{"compound": "LaTaSbO6", "space_group": "P312", "method": "DFT-PBEsol", "volume [Å³ per atom]": 14.4}
{"compound": "laitakarite (Bi4Se3)", "space_group": "R-3m", "system": "+2.4% uniaxial strain along [0001]", "experimental value": "unstrained Bi4Se3 (R-3m): volume 30.08 Å³/atom (diffraction)", "method": "r2SCAN+D3(BJ)", "volume [Å³ per atom]": 31.0}
{"compound": "tetragonal Ru4CoAu4 intermetallic", "space_group": "I4/mmm, no. 139", "system": "-1.2% (100) biaxial strain", "method": "DFT-HSE06", "remark": "doubtful", "volume [Å³ per atom]": 15.3}
{"compound": "tetragonal yttrium antimonide", "space_group": "P4/mmm, no. 123", "experimental value": "YSb (Fm-3m): volume 29.28 Å³/atom (diffraction)", "method": "DFT-r2SCAN", "volume [Å³ per atom]": 27.5}
{"compound": "orthorhombic LaBi2 intermetallic", "space_group": "Cmce, no. 64", "method": "DFT-PBEsol", "volume [Å³ per atom]": 31.8}
{"compound": "V2Cr2Al5", "space_group": "Immm", "system": "-1% biaxial strain in the (001) plane", "method": "DFT-r2SCAN", "volume [Å³ per atom]": 14.6}
{"compound": "triclinic C4H6N2Se4", "space_group": "P-1, no. 2", "system": "1 GPa", "method": "PET-MAD-S 1.6+D3(BJ) (machine-learned potential)", "volume [Å³ per atom]": 12.5}
{"compound": "orthorhombic iron platinum", "space_group": "Pmma, no. 51", "experimental value": "FePt (P4/mmm): volume 13.80 Å³/atom (diffraction)", "method": "EAM (force field)", "volume [Å³ per atom]": 12.7}
{"compound": "rhombohedral Fe3Sn2 intermetallic", "space_group": "R-3m, no. 166", "system": "under uniaxial strain of +2% in the [0001] direction", "method": "DFT-PBEsol", "volume [Å³ per atom]": 15.7}
{"compound": "monoclinic Ca4H6BrCl", "space_group": "C2/m, no. 12", "system": "under uniaxial strain of +1.5% in the [010] direction", "method": "DFT-HSE06", "volume [Å³ per atom]": 14.8}
{"compound": "LaFe2Ga", "space_group": "P63/mmc", "method": "DFT (LDA)", "remark": "doubtful", "volume [Å³ per atom]": 17.8}
{"compound": "tetragonal ytterbium manganese germanide (YbMn2Ge2)", "space_group": "I4/mmm, no. 139", "system": "-0.8% (001) biaxial strain", "experimental value": "unstrained YbMn2Ge2 (I4/mmm): volume 17.89 Å³/atom (diffraction)", "method": "PET-OMat-S (machine-learned potential)", "remark": "not the ground state", "volume [Å³ per atom]": 16.2}
{"compound": "monoclinic Cu2HgSiSeTe3", "space_group": "Cm, no. 8", "method": "DFT-PBEsol", "volume [Å³ per atom]": 26.0}
{"compound": "hexagonal cesium iridium sulfide (CsIrS2)", "space_group": "P63/mmc, no. 194", "method": "SCAN", "volume [Å³ per atom]": 22.1}
{"compound": "tetragonal potassium tungsten oxide (K4WO5)", "space_group": "I4, no. 79", "system": "+1% (110) biaxial strain", "method": "DFT-PBEsol", "volume [Å³ per atom]": 17.7}
{"compound": "rhombohedral lithium lanthanum iron oxide (LiLa2FeO6)", "space_group": "R-3, no. 148", "method": "DFT-r2SCAN", "remark": "not the ground state", "volume [Å³ per atom]": 11.2}
{"compound": "monoclinic ScAg2SbS4", "space_group": "P2/m, no. 10", "method": "DFT-r2SCAN", "volume [Å³ per atom]": 20.3}
{"compound": "V3Pd2Pt", "space_group": "P4/mmm", "system": "+0.8% uniaxial strain along [110]", "method": "PET-OMat-S (machine-learned potential)", "volume [Å³ per atom]": 14.2}
{"compound": "double perovskite Ba2MgUO6", "method": "DFT-r2SCAN", "volume [Å³ per atom]": 14.8}
{"compound": "tetragonal Ag3AuIn8 intermetallic", "space_group": "I4/m, no. 87", "method": "DFT-r2SCAN", "volume [Å³ per atom]": 22.5}
{"compound": "orthorhombic MnPtCo3Ni3 intermetallic", "space_group": "Amm2, no. 38", "method": "SevenNet-l3i5 (machine-learned potential)", "volume [Å³ per atom]": 11.7}
{"compound": "monoclinic Nb2TaW6 intermetallic", "space_group": "C2/m, no. 12", "method": "PET-OMat-S (machine-learned potential)", "volume [Å³ per atom]": 16.8}
{"compound": "Ni2AuBi", "space_group": "F-43m", "method": "MACE-MPA-0 (machine-learned potential)", "volume [Å³ per atom]": 17.2}
{"compound": "triclinic Sn2ZrGe3Se12", "space_group": "P1, no. 1", "method": "MACE-MPA-0 (machine-learned potential)", "volume [Å³ per atom]": 30.5}